{"compound": "CrGeF6", "space_group": "R-3", "method": "r2SCAN", "volume [Å3/atom]": 13}
{"compound": "ordered Cs0.5Rb0.5LiTe", "space_group": "P4mm", "method": "PET-OMat-S (machine-learned potential)", "volume [Å3/atom]": 35}
{"compound": "Sr3Bi2S4Te2", "space_group": "R-3m", "method": "HSE06+D3(BJ)", "volume [Å3/atom]": 28}
{"compound": "RbTaSBr4", "space_group": "C2", "method": "PET-OMat-S+D3(BJ) (machine-learned potential)", "volume [Å3/atom]": 31}
{"compound": "Ba2CuZnGa2", "space_group": "P-6m2", "method": "r2SCAN", "volume [Å3/atom]": 28}
{"compound": "ordered Ge0.625Si0.375", "space_group": "Pm", "system": "(001) biaxial strain, ε = +2.4%", "method": "PBEsol", "volume [Å3/atom]": 22}
{"compound": "ordered Cd0.75Zn0.25Se0.75Te0.25", "space_group": "Cm", "system": "at a pressure of 3 GPa", "method": "Stillinger-Weber (force field)", "volume [Å3/atom]": 26}
{"compound": "ordered Cs1.5K0.5AgAs", "space_group": "Pm", "method": "r2SCAN", "volume [Å3/atom]": 35}
{"compound": "V6AlSn", "space_group": "Pm-3", "method": "PBEsol", "volume [Å3/atom]": 14}
{"compound": "cubic perovskite SrNbO3", "space_group": "Pm-3m", "method": "MACE-MPA-0 (machine-learned potential)", "volume [Å3/atom]": 14, "observed": "SrNbO3 (Pnma): volume = 13.07 Å³/atom (diffraction)"}
{"compound": "wurtzite ZnS", "space_group": "P63mc", "system": "-0.8% uniaxial strain along [11-20]", "method": "optB88-vdW", "volume [Å3/atom]": 20, "observed": "unstrained ZnS (P63mc): volume = 19.81 Å³/atom (diffraction)"}
{"compound": "SnO", "space_group": "Pca21", "method": "BEEF-vdW", "volume [Å3/atom]": 22, "observed": "SnO (P4/nmm): volume = 18.13 Å³/atom (296 K, diffraction)"}
{"compound": "NiCuP2", "space_group": "P-3m1", "method": "PBEsol", "volume [Å3/atom]": 13}
{"compound": "2H-Ge", "system": "(0001) biaxial strain, ε = +0.8%", "method": "r2SCAN", "volume [Å3/atom]": 23, "observed": "unstrained Ge (Fd-3m): volume = 22.63 Å³/atom (298 K, diffraction)"}
{"compound": "AgZr6Al", "space_group": "P4/mmm", "method": "EAM (force field)", "volume [Å3/atom]": 22}
{"compound": "Li2TeI6", "space_group": "P-31m", "method": "rVV10", "volume [Å3/atom]": 35}
{"compound": "ordered W0.5Mo0.5Se2", "space_group": "Cm", "system": "at a pressure of 2 GPa", "method": "vdW-DF-cx", "volume [Å3/atom]": 19}
{"compound": "Nb2Mo3", "space_group": "R-3m", "system": "at a pressure of 6 GPa", "method": "r2SCAN+D3(BJ)", "volume [Å3/atom]": 16}
{"compound": "AuInTe2", "space_group": "P1", "system": "(001) biaxial strain, ε = +1.6%", "method": "PBEsol", "volume [Å3/atom]": 30}
{"compound": "CuY3N2S2", "space_group": "P-4m2", "method": "LAK", "volume [Å3/atom]": 21}
{"compound": "CaMgTl2BrCl5", "space_group": "P1", "system": "at a pressure of 3 GPa", "method": "LDA", "volume [Å3/atom]": 24}
{"compound": "ordered Pd4Sn0.5Ge0.5", "space_group": "C2/m", "method": "PBEsol", "volume [Å3/atom]": 16}
{"compound": "Rb2TlNO4", "space_group": "Imm2", "method": "PBEsol", "volume [Å3/atom]": 17}
{"compound": "ordered MgSiP0.5Sb1.5", "space_group": "C2", "method": "mBEEF", "volume [Å3/atom]": 27}
{"compound": "WPt2", "space_group": "Immm", "system": "at a pressure of 4 GPa", "method": "LAK", "volume [Å3/atom]": 15}
{"compound": "Cu2ZnCl4", "space_group": "I-42m", "method": "SCAN+rVV10", "volume [Å3/atom]": 21}
{"compound": "Sc3RuRh2", "space_group": "P-3m1", "method": "LDA", "volume [Å3/atom]": 16}
{"compound": "Ga2B2As3Sb", "space_group": "Cm", "method": "r2SCAN", "volume [Å3/atom]": 19}
{"compound": "Ir2PdSi2", "space_group": "P4/mbm", "method": "r2SCAN+rVV10", "volume [Å3/atom]": 14}
{"compound": "Al3PSb2", "space_group": "I-4m2", "system": "at 3 GPa", "method": "PET-OMat-S (machine-learned potential)", "volume [Å3/atom]": 26}
{"compound": "SrLaPTe", "space_group": "R3m", "method": "PBEsol", "volume [Å3/atom]": 31}
{"compound": "CsSrP", "space_group": "P4/nmm", "method": "LDA", "volume [Å3/atom]": 36}